Calculated properties

hybrid DFT (HSE06) predicts that CdI2-type Cl2V has a calculated band gap of 4.34 eV.

optB86b-vdW gives Heusler Co2MnSi (Fm-3m, No. 225) a unit-cell parameter a of 5.597 angstrom. When Co2MnSi (Fm-3m) is measured, a = 5.659 Å (single crystal, 298 K, single-crystal X-ray diffraction).

AM05 gives rocksalt HfN a longitudinal sound speed of 6.06 km/s, a S-wave velocity VS of 3.45 km/s and a Debye temperature of 500 K. As measured, HfN (Fm-3m) has a Debye temperature of 291 K (NaCl type, 298 K, diffraction, X-ray Debye-Waller factors).

r2SCANh predicts that rocksalt CHf has a shear modulus (isotropic average) of 202 GPa, a tensile modulus (isotropic) of 477 GPa, an orientation-averaged Poisson's ratio of 0.181, a c11 of 530 GPa, a c12 of 109 GPa and a c13 of 109 GPa. As measured, it has a shear modulus of 193 GPa (B1 NaCl), a Young's modulus of 424.4 GPa (ceramic, 298 K, sample density 11.94 g/cm3), a Poisson's ratio of 0.18 (cubic), a C11 of 500 GPa (B1 NaCl, 298 K) and a C12 of 114 GPa (B1 NaCl, 298 K).

vdW-DF3-opt2 predicts that HLi (Fm-3m, No. 225) has a formation energy from the elements of -0.49 eV atom⁻¹. Measurements on HLi (Fm-3m) find a formation enthalpy of -90.54 kJ/mol, or -0.4692 eV/atom (powder, 298.15 K, National Bureau of Standards evaluation of thermochemical measurements).

revTPSS gives BiClTe (P6_3mc, No. 186) a calculated minimum direct band gap of 1.82 eV. Experiment gives it a band gap of 0.7 eV (polar hexagonal layered, optical spectroscopy).

RPA gives InPd2Ti (Fm-3m, No. 225) (r²SCAN-relaxed geometry) (remark: from hcp Ti and fcc In) a formation energy from the elements of -0.65 eV atom⁻¹.

r2SCAN+rVV10 gives hexagonal Pd2Ge (P-62m) a formation energy from the elements of -0.54 eV atom⁻¹.

vdW-DF-cx gives defect chalcopyrite Ga2HgSe4 a formation energy from the elements of -0.46 eV atom⁻¹.

RPBE predicts that GaGd4S9Sb (Aea2, No. 41) has a formation energy from the elements of -1.49 eV atom⁻¹.

BEEF-vdW, with its ensemble's spread gives CoGa3 (P4_2/mnm, No. 136) a formation energy from the elements of -0.20 eV atom⁻¹. In experiments on it, the formation enthalpy is -117.6 kJ/mol (powder, 298 K, direct synthesis calorimetry).

HSEsol gives fluorite-type Cl2Sr (remark: of the electrons alone, at long wavelengths) a refractive index (RI) of 1.68 and a n_max − n_min of 0.000. In experiments on Cl2Sr (Fm-3m), the refractive index is 1.65 (at 589 nm).